SrPbTe2 (R-3m)
functional: GGA-PBEsol
remark: doubtful
phonon thermal conductivity perpendicular to the c-axis at 300 K: 1.939 W/(m·K)

Cd2SeS (P-4m2), 3 + 3 superlattice
functional: PET-OMat-S (machine-learned potential)
phonon thermal conductivity perpendicular to the c-axis at 300 K: 8.274 W/(m·K)

ordered InP$_{0.5}$As$_{0.5}$ (R$\bar{3}$m)
functional: r²SCAN
remark: doubtful: two programs disagree under PBEsol
phonon thermal conductivity perpendicular to the c-axis at 300 K: 17.48 W/(m·K)

rhombohedral germanium telluride, at p = 0.5 GPa
functional: r²SCAN
remark: doubtful
phonon thermal conductivity perpendicular to the c-axis at 300 K: 4.332 W/(m·K)
observed: GeTe (R3m) at ambient pressure: thermal conductivity 1.75 W/(m K) (polycrystal, 295 K, less the electrons' part, laser flash)

HfSnS4 (P-3m1), 1 + 1 superlattice
functional: r2SCAN+D3(BJ)
phonon thermal conductivity perpendicular to the c-axis at 300 K: 16.69 W/(m·K)

trigonal selenium (P3$_{1}$21)
functional: rVV10
remark: doubtful
phonon thermal conductivity perpendicular to the c-axis at 300 K: 1.520 W/(m·K)
observed: thermal conductivity 1.31 W/(m K) (gray, in the basal plane, 300 K)

InAl5N6 (P31m)
functional: GGA-PBEsol
remark: doubtful
phonon thermal conductivity perpendicular to the c-axis at 300 K: 74.47 W/(m·K)

hexagonal lithium peroxide (P6$_{3}$/mmc), ε$_{biax}$ = +0.8% in the (0001) plane
functional: r²SCAN
phonon thermal conductivity perpendicular to the c-axis at 300 K: 7.265 W/(m·K)